Calculated properties

Pt3In2 (P63/mmc) by GGA-PBEsol => E_form -0.5 eV atom⁻¹
Cl2 Pb1, 2D slab by r²SCAN => ionization potential 7.7 eV
Hf1 Mo4 Zr1 (F-43m), neutral C in an interstitial position, 24-atom supercell by GGA-PBE => density of states N(E) averaged over approximately E_F ± 0.4 eV 0.662 states/eV per atom
LaB6 (Pm-3m), neutral H interstitial, 28-atom cell, La-rich by GGA-PBE => E_f 1.4 eV
Na3LiS4 (P-6m2), (11-20) surface, 10.8 Å film by vdW-DF (remark: doubtful: it includes the strain energy of another functional's geometry) => E_surf 0.5 J/m^2
Se3 Ta1 Te1 W1 (P3m1), neutral Te on the Ta site, 24-atom supercell by rVV10 => avg. 1NN radial relaxation around the defect (+ outward, − inward) 0.181 Å, maximum change in position of a host atom 0.235 Å
MoRu (P-6m2) by LDA => density of states N(E) averaged over approximately E_F ± 0.2 eV 0.893 states/eV per atom, average electron speed at the Fermi level 5.133 10⁵ m/s
(0001) hcp Tc surface (P63/mmc), 8.8-Å-thick slab by GGA-PBEsol => density of states N(E) averaged over approximately E_F ± 0.2 eV 0.702 states/eV per atom
(010) Ir1 O4 Rh1 surface (Cmmm), 9.5-Å-thick slab by MACE-MPA-0 (machine-learned potential) => E_surf 0.8 J/m^2
CsI (Fm-3m), (001) surface, 11.4 Å film by HSE => calculated minimum direct energy gap 4.905 eV [experimental value: bulk CsI (B2 (CsCl-type), Pm-3m): band gap = 6.3 eV]
(001) O2 Ti1 surface (Pnma), 18.0-Å-thick slab by SCAN (remark: doubtful: it includes the strain energy of another functional's geometry) => E_surf 0.9 J/m^2 [experimental value: O2 Ti1 (rutile, P42/mnm): mean surface energy = 2.2 J/m² (anhydrous surface)]
Mg2PBr (R3m), (11-20) surface, 16.9 Å film by PBE0@PBE => ionization potential 5.9 eV
K2 O4 W1 (P-1), vanadium substituting for W, 1/4 substitution by GGA-PBEsol => lattice parameter a 6.092 Å, lattice parameter b 6.850 Å, unit-cell parameter c 7.513 Å, ⟨d_NN⟩ (dopant site, 4-fold coordination) 1.716 Å, atomic volume change ΔΩ/Ω_0 -1.185 %
O4 Ti1 Zr1 (I-4m2) by HSE => calculated minimum direct energy gap 4.000 eV [experimental value: O4 Ti1 Zr1 (alloy, Pbcn): band gap = 3.65 eV (diffuse reflectance at room temperature)]
C2 Fe3 (I4/mmm) by SevenNet-l3i5 (machine-learned potential) (remark: doubtful: it relaxed to a cell whose proportions differ from the given one's by over 8%) => bulk modulus B 336 GPa
Cl2 Nb1 S2 (C2/m), 2D slab, layer number N = 1 by PBE+D3(BJ) => cleaving energy 0.3 J/m^2